Computed values

| Crystal | Symmetry | Case | Theory | Remark | Result | measured |
|---|---|---|---|---|---|---|
| Zr₄GeC₂Se | P-6m2 | - | RPA@r2SCAN | - | ΔH_f -1.13 eV/atom | - |
| ordered CdS₀.₁₂₅Se₀.₂₅Te₀.₆₂₅ | Pmm2 | - | DFT (PBEsol) | - | ΔH_f -0.44 eV/atom | - |
| Li₂CsICl₂ | I-42m | - | r2SCAN meta-GGA | - | ΔH_f -1.94 eV/atom | - |
| tetragonal CaTiO3 | I4/mcm | - | DFT (PBEsol) | - | atomic volume 11.1 Å³/atom | volume 11.76 Å³/atom (298 K, diffraction) |
| scandium monotelluride (ScTe) | P6₃/mmc | (10-10) plane strained biaxially by +1.5% | SCAN+rVV10 | - | atomic volume 25.5 Å³/atom | unstrained ScTe (P63/mmc): volume 24.71 Å³/atom (293 K, diffraction) |
| Sb₂STe₂ | P2/m | - | DFT-LDA | - | computed energy band gap 0.00 eV | - |
| CrPt₂Al₄ | R-3m | - | DFT (PBEsol) | - | ΔH_f -0.77 eV/atom | - |
| dicalcium manganate (Ca₂MnO₄) | I4/mmm | - | r2SCAN meta-GGA | not the ground state | ΔH_f -2.83 eV/atom | - |